DFT results

crystal; symmetry; system; theory; remark; result; observed
CsBiMn2I8; R-3; -; r²SCAN+U+rVV10; -; calculated band gap 2.4 eV; -
Nb2RhGa intermetallic; Pmmm, No. 47; -; r2SCAN; -; cell volume per atom 16 Å3/atom; -
CsCaAlTe3 (cesium calcium aluminum telluride); Cmcm, No. 63; -; r²SCAN+rVV10; -; "mean Bader atomic volume of cesium 40.3 Å3; mean Bader atomic volume of calcium 14.4 Å3; mean Bader atomic volume of aluminum 8.8 Å3; mean Bader atomic volume of tellurium 53.4 Å3"; -
LaCuS2 (lanthanum copper sulfide); P2_1/c, No. 14; -; r2SCAN; -; "11 component of the elastic stiffness tensor in Voigt notation 101 GPa; 12 component of the elastic stiffness tensor in Voigt notation 54.4 GPa; 13 component of the elastic stiffness tensor in Voigt notation 48.2 GPa; 22 component of the elastic stiffness tensor in Voigt notation 143 GPa; 23 component of the elastic stiffness tensor in Voigt notation 41.6 GPa; 33 component of the elastic stiffness tensor in Voigt notation 115 GPa"; -
LaPdGe (lanthanum palladium germanide); P-6m2, No. 187; -; r2SCAN; -; "unscreened Drude plasma energy 3.83 eV; minimum unscreened plasma energy over polarizations 3.67 eV; lowest plasmon energy 12.65 eV; plasmonic FOM (−Re ε/Im ε) at 633 nm 0.05; solar absorptance α_s (opaque) 50 %; VLT (10 nm film) 37 %"; -
AmPO4 monazite; -; -; r²SCAN shifted to the HSE06 gap; -; "refractive index n_b at 589 nm 1.84; refractive index at 589 nm at 60° to the c axis 1.86; refractive index n at 24° from [100] (λ = 589 nm) 1.89"; -
wurtzite-stannite CZGS; Pmn2_1, No. 31; -; r2SCAN; -; "44 component of the elastic stiffness tensor in Voigt notation 31.7 GPa; 55 component of the elastic stiffness tensor in Voigt notation 31.1 GPa; 66 component of the elastic stiffness tensor in Voigt notation 34.9 GPa"; -
NaCaCl3; R-3; -; r²SCAN+rVV10; -; ΔE(VB1–VB2) 0.01 eV; -
NiScF5 (nickel scandium fluoride); C2/c, No. 15; -; r²SCAN+U; -; electron effective mass 13.00 m0; -
CaNi2Rh3 intermetallic; P6/mmm, No. 191; -; r2SCAN; -; density of electronic states at ε_F 1.04 per eV per atom; -
BaScIrO6 (barium scandium iridium oxide); P312, No. 149; -; r2SCAN; -; "conduction-band density-of-states effective mass 14 m0; effective DOS N_c (T = 300 K) 1.4e+21 cm^-3; CB1–CB2 separation within the CBM spin channel 0.27 eV; m_h 8.4 m0; m*_DOS,h 8.3 m0; N_v at room temperature 6e+20 cm^-3"; -
C6H2PO2F5; P2_1, No. 4; -; r²SCAN+rVV10; -; "ΔE_hull 462 meV/atom; cohesive energy E_c 4.99 eV/atom; density ρ 2.09 g cm⁻³"; -
ZnSbO2Cl; P21/m; -; r²SCAN+rVV10; -; "number of electrons in occupied 2p states per O atom 5.1; occupied O 2p band center relative to the valence band maximum -3.78 eV; number of electrons in occupied 3p states per Cl atom 5.6; occupied Cl 3p band center relative to the valence band maximum -2.51 eV"; -
Ru2Rh4Pt3 intermetallic; C2/m, No. 12; -; r2SCAN; -; calculated band gap 0.0 eV; -
C3H10Cl2N2Pt; Pbcm, No. 57; -; r²SCAN+rVV10; -; "magnitude of C_Q(Cl) 32.1 MHz; highest-frequency Cl NQR line 16.1 MHz"; -
TiAu6In intermetallic; C2/m, No. 12; -; r2SCAN; -; "11 component of the elastic stiffness tensor in Voigt notation 199 GPa; 12 component of the elastic stiffness tensor in Voigt notation 130 GPa; 13 component of the elastic stiffness tensor in Voigt notation 116 GPa; 22 component of the elastic stiffness tensor in Voigt notation 168 GPa; 23 component of the elastic stiffness tensor in Voigt notation 132 GPa; 33 component of the elastic stiffness tensor in Voigt notation 153 GPa"; -
ZnCl2; Pna21; -; r²SCAN+rVV10; -; cell volume per atom 24 Å3/atom; ZnCl2 (P21/c): volume = 25.10 Å³/atom (diffraction)
RbAu3Se2; P-3m1; -; r²SCAN+rVV10; -; calculated band gap 1.5 eV; -
Mg4TaNb3N8 (magnesium tantalum niobium nitride); R-3m, No. 166; -; r2SCAN; -; "11 component of the elastic stiffness tensor in Voigt notation 485 GPa; 12 component of the elastic stiffness tensor in Voigt notation 121 GPa; 13 component of the elastic stiffness tensor in Voigt notation 102 GPa; 33 component of the elastic stiffness tensor in Voigt notation 437 GPa; 44 component of the elastic stiffness tensor in Voigt notation 129 GPa; 14 component of the elastic stiffness tensor in Voigt notation -5.5 GPa"; -
GdNi2P2; I4/mmm; 155Gd Mössbauer spectrum; r2SCAN; -; "Gd Mössbauer isomer shift with respect to a source in SmPd3 0.60 mm/s; Gd quadrupole coupling constant -1.28 mm/s; electric field gradient V_zz at Gd -2.91 ×10²¹ V/m²; (V_xx − V_yy)/V_zz at the Gd site 0.01"; -
Sr2MgFeO6; Fm-3m; -; r²SCAN+U; -; density of electronic states at ε_F 0.26 per eV per atom; -
Zr3VSe6 (zirconium vanadium selenide); R-3, No. 148; -; r2SCAN; -; "G 44.2 GPa; Young's modulus 106 GPa; lateral contraction ratio ν 0.20; density ρ 5.78 g cm⁻³; modulus of hydrostatic compression 58.2 GPa; universal elastic anisotropy index 0.16"; -
C17H13BF4N2O3; P-1, No. 2; -; r²SCAN+rVV10; -; "average net Bader charge per C atom 0.33 e; average net Bader charge per H atom 0.11 e; average net Bader charge per B atom 2.52 e; average net Bader charge per O atom -1.18 e; average net Bader charge per N atom -1.26 e; average net Bader charge per F atom -0.87 e"; -
Rh8Sn intermetallic; I4/mmm, No. 139; -; r2SCAN; -; "ε_2^inter(0.5 eV) 205; ε_2^inter(0.75 eV) 109; ε_2^inter(1 eV) 74; ε_2^inter(1.25 eV) 59; ε_2^inter(1.5 eV) 43; ε_2^inter(2 eV) 28"; -
C9H12N8; P-1, No. 2; -; r²SCAN+rVV10; -; "number of electrons in occupied 2p states per C atom 2.4; occupied C 2p band center relative to the valence band maximum -5.01 eV; number of electrons in occupied 1s states per H atom 0.6; occupied H 1s band center relative to the valence band maximum -5.98 eV; number of electrons in occupied 2p states per N atom 3.8; occupied N 2p band center relative to the valence band maximum -4.06 eV"; -
Zr2Zn3 intermetallic; P4/mbm, No. 127; -; r2SCAN; -; "real part of the relative permittivity at 633 nm -2.0; imaginary dielectric function ε_2(633 nm) 26"; -
ScZr2Sb (scandium zirconium antimonide); Cmcm, No. 63; -; r2SCAN; -; "minimum scandium–antimony bond distance d_min 2.91 Å; nearest-neighbour Zr–Zr distance 3.02 Å"; -
K2TbDyS4 (potassium terbium dysprosium sulfide); P2/m, No. 10; -; r²SCAN+rVV10; 4f levels left out; "ΔE_hull 0.0 meV/atom; density ρ 4.29 g cm⁻³"; -
La2Cu2Al; C2/c; -; r2SCAN; -; "average net Bader charge per La atom 1.20 e; average net Bader charge per Cu atom -1.04 e; average net Bader charge per Al atom -0.31 e"; -
PdPt2Ag6 intermetallic; C2/m, No. 12; -; r2SCAN; -; "ε_2^inter(3 eV) 9.4; ε_2^inter(5 eV) 4.2"; -
SrPt3Au9; C2/m; -; r2SCAN; -; enthalpy of formation -0.2 eV/atom; -
Rb6HBr3F2; C2/m; -; r²SCAN+SOC; -; "SOC-induced valence-band spin splitting 0.00 meV; valence-band spin-splitting coefficient α 0.00 eV Å; SOC-induced conduction-band spin splitting 0.00 meV; spin-splitting parameter α of the conduction band 0.00 eV Å"; -